Calculated properties

tetragonal SnSi₃ (P4̄m2, #115), +1.5% biaxial strain in the (001) plane; GFN1-xTB (tight binding); V/N: 24.4 Å^3/atom
tetragonal MgZnO₂ (P4̄m2, #115); GGA-PBEsol; orientationally averaged effective hole mass (harmonic average): 0.806 m_0; Hill shear modulus: 42.00 GPa; E_Hill: 114.0 GPa; elastic stiffness c11: 213.7 GPa; elastic stiffness c12: 71.36 GPa
Zn2STe (R3m), -1.5% uniaxial strain along [0001]; GLLB-SC; calculated electronic band gap: 0.96 eV; vs measured: unstrained ZnS0.5Te0.5 (alloy): band gap = 2.36 eV
tetragonal LaNi₂Si₂ (I4/mmm, #139); GGA-PBE; electronic density of states near the Fermi level (within about 0.2 eV): 0.768 states/eV per atom
GaAs, at 6 GPa; PET-OMAD-S (machine-learned potential) (remark: without LO-TO splitting); maximum zone-center phonon frequency (no LO-TO splitting): 285 cm^-1; vs measured: GaAs (F-43m) at ambient pressure: highest zone-centre phonon = 269 cm⁻¹ (far-infrared ellipsometry)
trigonal GaAlP₂ (P3m1, #156); GGA-PBEsol; B0: 86 GPa
NaSrSb (P-62m); GGA-PBEsol; orientationally averaged effective hole mass (harmonic average): 0.243 m_0; Hill shear modulus: 22.97 GPa; E_Hill: 55.38 GPa; elastic stiffness c11: 56.07 GPa; elastic stiffness c12: 14.50 GPa
beta-Sn (I4₁/amd, #141), +1.6% biaxial strain in the (001) plane; PBE+D3(BJ); V/N: 27.6 Å^3/atom; vs measured: unstrained Sn (I41/amd): volume = 27.05 Å³/atom (diffraction)
tetragonal GaAl₂Sb₂As (I4̄m2, #119); GGA-PBE; elastic stiffness c13: 38.40 GPa; elastic stiffness c33: 81.63 GPa; elastic stiffness c44: 40.08 GPa; polycrystalline Poisson's ratio ν (Hill average): 0.250; hardness (Vickers, empirical estimate): 4.846 GPa; polycrystalline longitudinal sound velocity: 4.672 km s⁻¹
trigonal InAuPdAg (P3m1, #156); GGA-PBEsol; elastic stiffness c44: 39.18 GPa; isotropically averaged Drude plasma energy: 6.233 eV; Drude plasma frequency for light polarized in the basal plane: 6.335 eV; Drude plasma frequency for light polarized along c: 6.022 eV; ρ0λ averaged over transport directions: 12.83 10⁻¹⁶ Ω m²; product of resistivity and electron mean free path in the ab plane: 12.74 10⁻¹⁶ Ω m²
rhombohedral ScYN₂ (R3m, #160); PET-OMAD-S (machine-learned potential); elastic stiffness c44: 31.19 GPa; polycrystalline Poisson's ratio ν (Hill average): 0.367; polycrystalline longitudinal sound velocity: 6.455 km s⁻¹; polycrystalline shear wave velocity: 2.956 km s⁻¹; Debye temperature from elastic constants: 393.9 K
Pd, at 15 GPa; GGA-PBE; electronic density of states near the Fermi level (within about 0.2 eV): 2.087 states/eV per atom; Fermi velocity averaged over the Fermi surface: 2.987 10⁵ m/s; isotropically averaged Drude plasma energy: 7.544 eV; ρ0λ averaged over transport directions: 4.088 10⁻¹⁶ Ω m²; vs measured: Pd (Fm-3m) at ambient pressure: plasma energy = 5.5 eV
trigonal Ti₃WAl₂C₂ (P3m1, #156); r²SCAN; lowest zone-center optical phonon frequency (negative if imaginary): 87.95 cm^-1
AlAs, at 4 GPa; GW (G₀W₀@PBE); calculated electronic band gap: 1.95 eV; vs measured: AlAs (cubic, F-43m) at ambient pressure: band gap = 2.16 eV (indirect)
trigonal RhCuAl₂ (P3m1, #156), on the lattice of AgCuAl2; GGA-PBE; Fermi velocity averaged over the Fermi surface: 5.385 10⁵ m/s
hexagonal Nb₂BAs (P6₃/mmc, #194); GGA-PBEsol; V/N: 14.5 Å^3/atom